PBE run on CuV4As in P4/mcc finished: magnetic moment = 0.11 μB/atom
LDA run on TaInSr2O6 in C2/m (remark: doubtful: it includes the strain energy of another functional's geometry) finished: formation energy = -3.06 eV/atom
PET-OMAD-S (machine-learned potential) run on cubic NbSrO3, -3% [001] uniaxial strain, lateral dimensions fixed finished: energy relative to the unstrained cell = 14.65 meV/atom, uniaxial stress, positive in tension = -12.88 GPa
HSE06@PBE run on Al2GaB3N6 in Amm2, at a pressure of 3 GPa finished: calculated smallest direct gap = 3.407 eV
B3LYP run on Y2MgGeO6 in P4/mmm finished: calculated band gap = 4.72 eV
LDA run on NbTaO5 in Pmn21 (remark: doubtful: it includes the strain energy of another functional's geometry) finished: formation energy = -3.08 eV/atom
PET-OMAD-S (machine-learned potential) run on In3Ga4Sb7 in R3m finished: volume = 31.1 Å³/atom
Stillinger-Weber (force field) run on ZnHg4Se5 in R3m, -0.5% biaxial strain parallel to (0001) finished: energy relative to the unstrained cell = 0.414 meV/atom, mean in-plane stress, positive in tension = -0.490 GPa
PBE run on sinoite (Si2N2O) finished: longest distance from Si to its first shell of neighbours = 1.742 Å
rev-vdW-DF2 run on Sc2Ge2Te5 in P-3m1, -1.2% uniaxial strain parallel to [0001] finished: energy relative to the unstrained cell = 0.653 meV/atom, uniaxial stress, positive in tension = -0.593 GPa
PBEsol run on W2Nb3 in Fmmm, -1% biaxial strain in the (001) plane finished: density of states within about 0.2 eV of the Fermi level = 0.744 states/eV per atom, energy relative to the unstrained cell = 3.392 meV/atom, mean in-plane stress, positive in tension = -3.197 GPa
LDA run on NbMg2 in Fddd finished: density of states within about 0.4 eV of the Fermi level = 0.801 states/eV per atom
PW91 run on TaBiPb2O6 in Fm-3m finished: formation energy = -1.72 eV/atom
r2SCAN run on Zn2Co3O8 in P63mc finished: volume = 9.8 Å³/atom
r2SCAN run on ZnSnMgO3 in P3m1 finished: electron effective mass = 0.38 m_e
r2SCAN run on SnZnAu2Se4 in I-42m (remark: doubtful: it includes the strain energy of another functional's geometry) finished: energy relative to the I-4 order = 17.61 meV/atom
LDA run on HfNbC2 in P4/mmm finished: density of states within about 0.2 eV of the Fermi level = 0.300 states/eV per atom, mean Fermi velocity = 7.026 10⁵ m/s
PBE run on CuTi in R-3m finished: formation energy = 0.10 eV/atom [expt.: CuTi (P4/nmm): formation enthalpy = -0.0995 eV/atom (powder, high-temperature calorimetry)]
HSE06@PBE run on La2TaAsO8 in Cm, -3% biaxial strain in the (001) plane finished: calculated band gap = 4.32 eV
r2SCAN run on TiTaNbO6 in C2/m finished: calculated band gap = 0.00 eV
PBEsol+U run on MnFeP2O6 in Cm (remark: doubtful) finished: density of states within about 0.2 eV of the Fermi level = 0.091 states/eV per atom, spin polarisation near the Fermi level = -17.16 %
vdW-DF-cx run on WCa3O6 in P21/c, +1.6% biaxial strain parallel to (001) finished: calculated smallest direct gap = 3.237 eV
r2SCAN run on Ti2AgNaRb2O6 in C2, +6.75% shear deformation between [001] and [010] (remark: doubtful) finished: hole mass (harmonic mean over directions) = 5.402 m_e
HSE06 run on CrPS4, two-dimensional crystal finished: magnetic moment = 0.50 μB/atom
PBEsol run on AlGa2ScO6 in R3, -1.2% uniaxial strain parallel to [0001] finished: volume = 9.8 Å³/atom
PBEsol run on In2Sc3N5 in I4/mmm finished: lattice constant a = 3.213 Å, lattice constant c = 22.80 Å, density = 6.133 g/cm³, mean distance to the nearest neighbour = 2.232 Å, shortest distance from N to its first shell of neighbours = 2.185 Å, longest distance from N to its first shell of neighbours = 2.354 Å
MACE-MPA-0 (machine-learned potential) run on Ta3NbTi2C6 in C2, at 20 GPa finished: volume = 10.3 Å³/atom
PBE run on PbZnSSe in R3m finished: density = 5.815 g/cm³, mean distance to the nearest neighbour = 2.568 Å, lattice constant a = 3.950 Å, lattice constant c = 24.32 Å, mean distance from the Zn site to its 6 nearest neighbours = 2.990 Å
SevenNet-l3i5 (machine-learned potential) run on Mg2CdO3 in P3m1 finished: formation energy = -2.03 eV/atom
r2SCAN run on WCu2S4, two-dimensional crystal, uniaxially strained in-plane by +4%, normal to a shortest lattice vector finished: hole mass (harmonic mean over directions) = 0.603 m_e, energy relative to the unstrained cell = 10.36 meV/atom, uniaxial stress, positive in tension = 1.960 N/m
rev-vdW-DF2 run on W4SeTe7 in P3m1 finished: hole mass (harmonic mean over directions) = 1.358 m_e
PBE run on MgZnO2 in Cm, +2.4% uniaxial strain along [010], other dimensions held finished: electron effective mass = 0.25 m_e